[EAM (force field)] AlCoPtNi [Pmmm, orthorhombic], -1% [001] uniaxial strain: energy relative to the unstrained cell = 0.226 meV/atom, uniaxial stress, positive in tension = -0.542 GPa
[PBEsol] RhCu2 [P-3m1, trigonal]: density of states within about 0.2 eV of the Fermi level = 0.793 states/eV per atom, mean Fermi velocity = 3.922 10⁵ m/s, Drude plasma energy (mean over directions) = 6.647 eV, Drude plasma energy (in the basal plane) = 6.856 eV, Drude plasma energy (along c) = 6.207 eV, resistivity times mean free path, ρλ (mean over directions) = 7.115 10⁻¹⁶ Ω m²
[Stillinger-Weber (force field)] Zn4Se2STe [Pm]: volume = 23.6 Å³/atom
[PBE] ordered Sc0.5In0.5N [C2/m, monoclinic] (remark: doubtful): hole mass (harmonic mean over directions) = 0.759 m_e
[PBEsol] Mg2SnSiN4 [I-4], +3% biaxial strain in the (001) plane: volume = 12.4 Å³/atom
[PET-OMat-S+D3(BJ) (machine-learned potential)] SnGeSiN4 [Pm], -1% uniaxial strain along [100]: volume = 12.7 Å³/atom
[PBE+D3(BJ)] SbVBr8 [P2, monoclinic], -4.5% (010) biaxial strain: longest distance from V to its first shell of neighbours = 2.610 Å, strain normal to the (010) plane = 4.259 %
[PBE] grattarolaite (Fe3PO7) [R3m], -2.4% biaxial strain in the (0001) plane (remark: not the ground state): lattice constant a = 7.989 Å, lattice constant c = 7.174 Å, density = 3.901 g/cm³, mean distance to the nearest neighbour = 1.759 Å, shortest distance from P to its first shell of neighbours = 1.547 Å, longest distance from P to its first shell of neighbours = 1.588 Å; vs experiment: unstrained Fe3PO7 (R3m): density = 4.06 g/cm³ (single crystal, 298 K, X-ray diffraction); unstrained Fe3PO7 (R3m): a = 8.004, c = 6.86 Å (powder, 295 K, synchrotron X-ray diffraction)
[PBEsol] ZnTiO3 [R-3, rhombohedral], fixed CdTiO3 cell (remark: without LO-TO splitting): top optical phonon = 625 cm-1
[PBE] Li6Hf2O7 [C2/c], -1.2% uniaxial strain along [100]: computed smallest direct gap = 4.502 eV
[PET-OMAD-S (machine-learned potential)] Si4C3Ge [Cm, monoclinic], +1% [001] uniaxial strain: volume = 12.5 Å³/atom
[PBE+D4] ordered Ga0.5Al0.5As0.875Sb0.125 [Pm, monoclinic], -1% [001] uniaxial strain: mean electron mass = 0.06 m_e
[WC] ScY2AlO6 [R3, rhombohedral]: computed smallest direct gap = 4.647 eV
[PBEsol+U] Ni4TiGeO8 [F-43m, cubic] (remark: not the ground state): largest spin moment on one atom = 1.668 μB
[HSE03] InBCO, 2D sheet: computed smallest direct gap = 1.782 eV
[PBE] SnO2 [Cc, monoclinic]: mean distance from the Sn site to its 4 nearest neighbours = 1.967 Å